DFT results

| Compound | Symmetry | Case | Functional | Result | observed |
|---|---|---|---|---|---|
| Co | Fm-3m | - | LDA | DOS within ~0.4 eV of E_F 1.240 states/eV per atom; spin polarization near E_F -45.17 %; maximum local spin moment 1.610 Bohr magnetons | Co (cubic close-packed (fcc), nanocrystalline, Fm-3m): ordered moment 1.8 μB (film, 21.6 nm, for Co, 300 K, SQUID magnetometry) |
| TiO2 (11-20) | No. 180 | 6.7 Å thick layer | HSE06 | CBM depth below vacuum 3.64 eV | TiO2 (phase not stated): electron affinity 4 eV |
| TaWS4 | No. 187 | In_Ta, substituted fraction x = 1/4 | vdW-DF-C09 | DOS within ~0.4 eV of E_F 0.243 states/eV per atom | - |
| NaLaScNbO6 | No. 12 | Ba_La, substituted fraction x = 1/4 | PET-OMat-S (machine-learned potential) | substitution energy 3.38 eV | - |
| BiRuO3 | R3c | (11-20) surface, 8.7 Å film | r2SCAN | DOS within ~0.2 eV of E_F 0.652 states/eV per atom | - |
| ScZr | No. 156 | neutral V_Zr (site 5 of 5), supercell of 40 atoms | PBE | DOS within ~0.4 eV of E_F 1.450 states/eV per atom | - |
| WSiC2 | No. 160 | - | SevenNet-l3i5 (machine-learned potential) | shear modulus (VRH average) 76.78 GPa; modulus of elasticity (Hill average) 209.7 GPa; c11 393.0 GPa; c12 159.8 GPa; c13 204.4 GPa; c33 421.6 GPa | - |
| MoWPt3Au3 | No. 107 | - | LDA | computed VBM–CBM gap 0.00 eV | - |